tetragonal NaNbO6Sb2 [P4mm]
functional: PBE
theoretical E_gap: 0.61 eV

trigonal Cu2Hg [P-3m1]
functional: LAK
remark: doubtful: it includes the strain energy of another functional's geometry
ΔHf: 0.43 eV per atom

cubic BN [F-43m]
functional: GW (G0W0 from PBE)
theoretical lowest direct bandgap: 10.90 eV
measured: BN (hexagonal layered, P63/mmc): smallest direct gap = 6.36 eV (film, 300 K, photocurrent excitation spectroscopy)

rhombohedral HfO4Zr [R-3m], pressure: 3 GPa
functional: r2SCAN
ΔV/V: -1.090 %

hexagonal Cd3Cs2N2Se [P6/mmm]
functional: PBE
atomic volume: 37.5 Å³/atom

Mn2P2S3Te3, 2D sheet, biaxial strain ε∥ = +2%
functional: PBEsol
average nearest-neighbor distance ⟨dNN⟩: 2.321 Å
thickness d from the bottommost to the topmost atom: 3.202 Å
shortest bond length from Mn to its first coordination sphere: 2.539 Å
first-shell Mn bond distance (max.): 2.805 Å

orthorhombic Al3As2P [Imm2]
functional: PBEsol
atomic volume: 22.0 Å³/atom

monoclinic GaInN3Y [Cm]
functional: PET-OMAD-S (machine-learned potential)
remark: without LO-TO splitting
ω_max(Γ): 618 cm^-1

bct Sn [I4/mmm]
functional: PET-MAD-S 1.6 (machine-learned potential)
elastic constant C44: 17.28 GPa
isotropic Poisson ratio (VRH): 0.441
longitudinal sound speed in the polycrystalline material: 2.604 km/s
shear sound speed (polycrystalline): 0.849 km/s
θD from elastic constants: 96.06 K
measured: Sn (I41/amd): Poisson's ratio = 0.36, longitudinal speed of sound = 3.43 km/s, transverse speed of sound = 1.67 km/s (polycrystal, 295 K); Sn (β, white, I41/amd): Debye temperature = 196 K (0 K)

trigonal AuCuSn2 [P-3m1]
functional: MS2
remark: doubtful: it includes the strain energy of another functional's geometry
ΔHf: -0.16 eV per atom

Au [Fm-3m]
functional: MS2
atomic volume: 16.9 Å³/atom
measured: volume = 16.88 Å³/atom (293 K, diffraction)

Ga3AlAs4 [P3m1]
functional: GLLB-SC
conduction-band effective mass: 0.10 m0

HfW2N3 [I4/mmm]
functional: MACE-MPA-0 (machine-learned potential)
lowest zone-centre optic mode frequency (negative when imaginary): 45.01 cm^-1

orthorhombic Co2Mn2N [Cmmm], +4.5% shear, axes [010] and [100]
functional: HSE06
theoretical E_gap: 0.00 eV

In2SeTe, 2D sheet
functional: HSE06@PBE
remark: doubtful
ionization potential (IP): 6.07 eV

Bi3Pb [Cm]
functional: PET-OMat-S (machine-learned potential)
remark: without LO-TO splitting
ω_max(Γ): 105 cm^-1